Simulation summary

When an Au(111)/SrZnF4(101) stack is calculated with r2SCAN+rVV10 (remark: this method failed a lab check: work of separation), the interfacial work of separation is 0.573 J/m^2.
When a MgO(100)/GaSb(110) stack is calculated with r2SCAN+rVV10, the interfacial work of separation is 0.274 J/m^2, the minimum atom–atom distance between film and substrate is 3.25 Å and the interface dipole potential is -0.278 eV.
We ran r2SCAN+rVV10 with HSE06 band edges on AlInP2(112) [zincblende (110)] covered by CuAlSe2(110), lattice match 2 and found that its E_v(CuAlSe2) - E_v(AlInP2) is -0.0187 eV and its E_c(CuAlSe2) - E_c(AlInP2) is 0.104 eV.
We ran r2SCAN on N1 Nb1 [P-6m2, No. 187] and found that its bulk modulus B is 333 GPa. As measured, N1 Nb1 (hexagonal epsilon, P63/mmc) has a bulk modulus of 373 GPa (ceramic, 300 K, ultrasonic measurements).
We ran r2SCAN+rVV10 on a 4H SiC(0001)A/SrMg2N2(0001) stack and found that its minimum atom–atom distance between film and substrate is 1.81 Å.
We ran r2SCAN+rVV10 on a ScF3(110)/CdTe(110) stack and found that its interfacial work of separation is 0.452 J/m^2, its minimum atom–atom distance between film and substrate is 2.30 Å and its interface dipole potential is 1.56 eV.
When Co2 Fe3 Mn3 Ni4 [P4/mmm, No. 123] is calculated with r2SCAN, the misfit strain ε on the MgAl2O4(001) substrate (optimal simple match with symmetry preserved) is 0.80 %.
We ran r2SCAN+rVV10 on a SrS(100)/InP(110) stack, lattice match 2 and found that its interfacial work of separation is 0.371 J/m^2, its minimum atom–atom distance between film and substrate is 2.72 Å and its interface dipole potential is -0.941 eV.
When a PbClF(001)/PbS(100) stack is calculated with r2SCAN+rVV10, the interfacial work of separation is 0.454 J/m^2, the minimum atom–atom distance between film and substrate is 2.96 Å and the interface dipole potential is 0.444 eV.
We ran r2SCAN+rVV10 on a TiC(100)/Cu(100) stack, lattice match 2 and found that its interfacial work of separation is 2.37 J/m^2, its minimum atom–atom distance between film and substrate is 2.03 Å and its V_CPD is -0.0282 eV.
When a TaB2(10-12)/BP(100) stack, lattice match 2 is calculated with r2SCAN+rVV10, the minimum atom–atom distance between film and substrate is 1.96 Å and the interface dipole potential is -0.618 eV.
We ran r2SCAN+rVV10 on a V2AlC(0001)/LiNbO2(0001) stack (remark: this method failed a lab check: work of separation) and found that its interfacial work of separation is 0.965 J/m^2.